Calculated properties

1. GaMgPt2 (P4/mmm, no. 123), using the Pt2AgGa cell parameters: PBEsol resistivity times mean free path, ρλ (in the basal plane) 14.03 10⁻¹⁶ Ω m², resistivity times mean free path, ρλ (along c) 11.42 10⁻¹⁶ Ω m²
2. NbTlBa2O6 (Fm-3m, no. 225): HSE06 formation energy -2.5 eV/atom
3. SrRuP (P4/nmm): r2SCAN phonon-limited resistivity at 300 K 33 μΩ cm
4. scheelite lanthanum niobate, +0.8% isotropic strain within the (001) plane: HISS volume 14 Å³/atom; vs experiment: unstrained LaNbO4 (C2/c): volume 13.95 Å³/atom (diffraction)
5. Zn2NiFe (P4/mmm, no. 123): PBEsol volume 12 Å³/atom
6. ZnGaYLa (F-43m, no. 216): PBEsol (remark: without LO-TO splitting) highest zone-center phonon frequency 144 cm-1
7. ordered Ba0.75Sr0.25GaSi (P-6m2, no. 187): PBEsol transverse speed of sound in a polycrystal 2.940 km/s, elastic Debye temperature 329.3 K
8. Bi4Pd4Zr3 (I-42m, no. 121): r²SCAN+SOC volume 24 Å³/atom
9. Cu3Pt2Sr (P6/mmm, no. 191): r²SCAN+SOC formation energy -0.4 eV/atom
10. ordered BiTe0.5S1.5 (P1, no. 1): r2SCAN transverse speed of sound in a polycrystal 1.117 km/s, elastic Debye temperature 118.7 K
11. Pd2Ta (Immm, no. 71): HSE06 lowest optical phonon at the zone centre (negative if imaginary) 122.6 cm⁻¹
12. Sc2SbSe (R-3m, no. 166): LDA (remark: without LO-TO splitting) highest zone-center phonon frequency 253 cm-1
13. hcp Ru (P63/mmc), +3% uniaxial strain along [11-20]: EAM (force field) energy relative to the unstrained cell 11.95 meV/atom, uniaxial stress, positive in tension 9.543 GPa
14. Ti3Ru2Au (P4/mmm): HSE06 density of states within about 0.2 eV of the Fermi level 0.433 states/eV per atom
15. Cu4RhNb (F-43m, no. 216): r2SCAN phonon-limited resistivity at 300 K 26 μΩ cm
16. Ga2InRu6Nb3 (Immm, no. 71): r²SCAN+SOC density of states within about 0.4 eV of the Fermi level 0.137 states/eV per atom, energy of mixing from NbRu2Ga and NbRu2In in the Fm-3m structure 9.149 meV/atom
17. NaLiNi2O4 (P-1): BEEF-vdW formation energy -1.2 eV/atom
18. carbon ditelluride (Pa-3, no. 205), at 3 gigapascals: r²SCAN+D3(BJ) calculated band gap 0.8 eV
19. Pb2MgSe3 (P-3m1, no. 164): LDA (remark: doubtful: the gap is so narrow that the bands may be inverted) hole mass (harmonic mean over directions) 0.151 m_e
20. Ta4NiCo (I422), +1.5% uniaxial strain along [001], other dimensions held: HSE06 lowest optical phonon at the zone centre (negative if imaginary) -40.11 cm⁻¹
21. La2OCl (R-3m, no. 166): MACE-MPA-0 (machine-learned potential) bulk modulus 73 GPa
22. MoPt (Pmma), -2.4% biaxial strain in the (010) plane, other dimensions held: r²SCAN+SOC density of states within about 0.2 eV of the Fermi level 0.672 states/eV per atom, mean Fermi velocity 3.724 10⁵ m/s, energy relative to the unstrained cell 42.51 meV/atom, mean in-plane stress, positive in tension -19.84 GPa
23. AgCaAs (I4/mmm, no. 139): PET-OMAD-S (machine-learned potential) (remark: without LO-TO splitting) highest zone-center phonon frequency 191 cm-1
24. spinel zinc gallate, -0.5% [111] uniaxial strain: PBEsol static dielectric constant 11; vs experiment: unstrained ZnGa2O4 (Fd-3m): static permittivity 10.5 (microwave Hakki-Coleman resonator)
25. Y2Pt3NiAl2 (P3m1): r2SCAN density of states within about 0.2 eV of the Fermi level 0.542 states/eV per atom
26. FeMnTe2 (P-4m2, no. 115): rVV10 (remark: doubtful: the cells may be in different spin or electronic states, so their differences needn't come from the stated change) net magnetic moment 0.9 μB/atom
27. Ni2Co5Mn (I4/mmm, no. 139): AM05 net magnetic moment 1.6 μB/atom
28. WCdN2 (P63mc, no. 186): HSE06 volume 12 Å³/atom
29. ScBaLiSb2 (I-4m2, no. 119): r2SCAN density 4.725 g/cm³, mean distance to the nearest neighbour 3.026 Å, lattice constant a 4.606 Å, lattice constant c 14.33 Å, mean distance from the Sb site to its 4 nearest neighbours 2.836 Å
30. ZrTiSnS6 (P3m1): rVV10 (remark: doubtful) mean electron effective mass 0.88 m_e
31. Zn2Ni2NbTi (P-3m1, no. 164), +2% [1-100] uniaxial strain, lateral dimensions fixed: r²SCAN+rVV10 density of states within about 0.2 eV of the Fermi level 0.427 states/eV per atom, energy relative to the unstrained cell 4.757 meV/atom, uniaxial stress, positive in tension 5.651 GPa
32. Sn2Cu (Pnnm, no. 58): r2SCAN lowest optical phonon at the zone centre (negative if imaginary) 51.50 cm⁻¹